Calculated properties

DFT-PBEsol predicts that GeSi2O6 (C2) (+1.2% [001] uniaxial strain) has an a-axis lattice constant of 8.633 Å, a lattice parameter b of 4.927 Å, a c-axis length of 5.578 Å, a density of 3.147 g/cm^3, a ⟨d_NN⟩ of 1.639 Å and an avg. transverse strain ε_T of -0.234 %.
DFT-PBE gives LaYAl2O6 (R32) (under biaxial strain of -0.8% in the (0001) plane) an a-axis lattice constant of 5.320 Å, a c-axis length of 13.05 Å, a density of 5.884 g/cm^3, a ⟨d_NN⟩ of 1.993 Å, a shortest Al–neighbor distance in the first coordination shell of 1.898 Å and a longest Al–neighbour distance in the first coordination sphere of 1.921 Å.
DFT (LDA) gives Ti2SeS (Pmm2) (under biaxial strain of +1.2% in the (010) plane) an a-axis lattice constant of 3.284 Å, a lattice parameter b of 3.243 Å, a c-axis length of 5.748 Å, a density of 5.609 g/cm^3, a ⟨d_NN⟩ of 2.481 Å and a shortest S–neighbor distance in the first coordination shell of 2.458 Å.
DFT-PBEsol gives LiTlGe (P63mc) an a-axis lattice constant of 4.489 Å, a c-axis length of 7.419 Å, a density of 7.285 g/cm^3 and a ⟨d_NN⟩ of 2.771 Å.
rVV10 predicts that TiSTe (P-6m2) has an a-axis lattice constant of 3.520 Å, a c-axis length of 13.11 Å, a density of 4.899 g/cm^3 and a ⟨d_NN⟩ of 2.651 Å.
DFT-r2SCAN gives GaBPAs (P3m1) an a-axis lattice constant of 3.583 Å, a c-axis length of 6.075 Å, a density of 4.584 g/cm^3, a ⟨d_NN⟩ of 2.161 Å, a shortest P–neighbor distance in the first coordination shell of 2.154 Å and a longest P–neighbour distance in the first coordination sphere of 2.337 Å.
DFT-PBEsol predicts that TiGeO4 (P21/c) has an a-axis lattice constant of 5.384 Å, a lattice parameter b of 4.494 Å, a c-axis length of 5.356 Å, a density of 5.153 g/cm^3, a ⟨d_NN⟩ of 1.901 Å and a β angle of the conventional unit cell of 113.4 deg.
DFT-r2SCAN predicts that LuAgSe2 (P212121) has an a-axis lattice constant of 4.149 Å, a lattice parameter b of 6.807 Å, a c-axis length of 13.58 Å, a density of 7.637 g/cm^3, a ⟨d_NN⟩ of 2.734 Å and a shortest Se–neighbor distance in the first coordination shell of 2.706 Å. As measured, it has a density of 7.64 g/cm³ (orthorhombic, AgErSe2 type, X-ray density).
DFT-PBEsol predicts that FeB-type TiSi (Pnma) (+1.6% biaxial strain in the (010) plane) has an a-axis lattice constant of 6.555 Å, a lattice parameter b of 3.582 Å, a c-axis length of 5.044 Å, a density of 4.260 g/cm^3, a ⟨d_NN⟩ of 2.480 Å and a shortest Si–neighbor distance in the first coordination shell of 2.394 Å. As measured, TiSi (Pnma) has a = 6.55, b = 3.64, c = 4.99 Å (published cell of synthetic TiSi, on the paper's own axes). As measured, unstrained TiSi (Pnma) has a density of 4.21 g/cm³ (X-ray).
DFT-PBEsol gives TaOS (Pmn21) (at 3 GPa) an a-axis lattice constant of 3.088 Å, a lattice parameter b of 5.624 Å, a c-axis length of 5.142 Å, a density of 8.518 g/cm^3, a ⟨d_NN⟩ of 2.107 Å and a shortest S–neighbor distance in the first coordination shell of 2.353 Å.
rev-vdW-DF2 predicts that BP (P63/mmc) (+0.5% [1-100] uniaxial strain) has an a-axis lattice constant of 3.221 Å, a c-axis length of 7.102 Å, a density of 2.182 g/cm^3, a ⟨d_NN⟩ of 1.855 Å, a shortest P–neighbor distance in the first coordination shell of 1.855 Å and a longest P–neighbour distance in the first coordination sphere of 1.860 Å. Experiment gives unstrained BP (cubic, F-43m) a density of 2.9 g/cm³ (298 K).
DFT-PBE predicts that AgInOSe (P3m1) has an a-axis lattice constant of 3.775 Å, a c-axis length of 6.952 Å, a density of 6.148 g/cm^3 and a ⟨d_NN⟩ of 2.363 Å.
rev-vdW-DF2 predicts that BiMnSe3 (C2/m) has an a-axis lattice constant of 6.745 Å, a lattice parameter b of 11.55 Å, a c-axis length of 6.697 Å, a density of 6.739 g/cm^3, a ⟨d_NN⟩ of 2.554 Å and a β angle of the conventional unit cell of 108.9 deg.
DFT-PBEsol gives Zn2SSe (P3m1) an a-axis lattice constant of 3.881 Å, a c-axis length of 6.380 Å, a density of 4.825 g/cm^3, a ⟨d_NN⟩ of 2.352 Å, a shortest Zn–neighbor distance in the first coordination shell of 2.321 Å and a longest Zn–neighbour distance in the first coordination sphere of 2.446 Å.
DFT-PBEsol predicts that CdHg2S3 (Cm) has an a-axis lattice constant of 7.192 Å, a lattice parameter b of 12.45 Å, a c-axis length of 7.187 Å, a density of 6.675 g/cm^3, a ⟨d_NN⟩ of 2.537 Å and a β angle of the conventional unit cell of 109.5 deg.
rev-vdW-DF2 gives Ti2Mo2SeTe7 (P3m1) an a-axis lattice constant of 3.608 Å, a c-axis length of 27.36 Å, a density of 6.782 g/cm^3, a ⟨d_NN⟩ of 2.725 Å, a shortest Mo–neighbor distance in the first coordination shell of 2.746 Å and a longest Mo–neighbour distance in the first coordination sphere of 2.750 Å.
DFT-PBEsol predicts that La2RuAlO6 (P4/mmm) has an a-axis lattice constant of 3.856 Å, a c-axis length of 7.700 Å, a density of 7.278 g/cm^3, a ⟨d_NN⟩ of 2.059 Å, a shortest Al–neighbor distance in the first coordination shell of 1.845 Å and a longest Al–neighbour distance in the first coordination sphere of 1.928 Å.
DFT (LDA) predicts that MgAg (R-3m) has an a-axis lattice constant of 2.982 Å, a c-axis length of 13.54 Å, a density of 6.315 g/cm^3, a ⟨d_NN⟩ of 2.839 Å, a shortest Ag–neighbor distance in the first coordination shell of 2.839 Å and a longest Ag–neighbour distance in the first coordination sphere of 2.982 Å. Measurements on MgAg (beta', Pm-3m) find a density of 6.089 g/cm³ (single crystal, 150 K).
DFT-PBEsol predicts that MoB2 (P63/mmc) (under biaxial strain of +3% in the (11-20) plane) has an a-axis lattice constant of 2.959 Å, a c-axis length of 7.927 Å, a density of 6.644 g/cm^3, a ⟨d_NN⟩ of 1.969 Å, a shortest Mo–neighbor distance in the first coordination shell of 2.303 Å and a longest Mo–neighbour distance in the first coordination sphere of 2.378 Å. Measurements on unstrained MoB2 (hexagonal, P6/mmm) find a density of 7.99 g/cm³ (theoretical density).
DFT-PBEsol predicts that Rb4MoS4 (P-43m) has an a-axis lattice constant of 6.598 Å, a density of 3.272 g/cm^3 and a ⟨d_NN⟩ of 2.750 Å.
DFT-PBEsol predicts that Ni3Zn3GaSb (Amm2) has an a-axis lattice constant of 4.225 Å, a lattice parameter b of 5.411 Å, a c-axis length of 9.409 Å, a density of 8.704 g/cm^3, a ⟨d_NN⟩ of 2.504 Å and a shortest Ga–neighbor distance in the first coordination shell of 2.476 Å.
DFT-r2SCAN predicts that Mg3ZnS4 (C2/m) (under biaxial strain of +2.4% in the (010) plane) has an a-axis lattice constant of 12.39 Å, a lattice parameter b of 3.605 Å, a c-axis length of 6.479 Å, a density of 3.106 g/cm^3, a ⟨d_NN⟩ of 2.577 Å and a shortest Zn–neighbor distance in the first coordination shell of 2.555 Å.
PBE+D3(BJ) gives W2Mo2S5Te3 (Cm) (-0.75% biaxial strain in the (010) plane) an a-axis lattice constant of 15.74 Å, a lattice parameter b of 3.290 Å, a c-axis length of 11.15 Å, a density of 7.432 g/cm^3, a ⟨d_NN⟩ of 2.472 Å and a shortest Mo–neighbor distance in the first coordination shell of 2.398 Å.
DFT-PBE gives Si4GeC3 (P-43m) an a-axis lattice constant of 4.698 Å, a density of 3.538 g/cm^3 and a ⟨d_NN⟩ of 2.010 Å.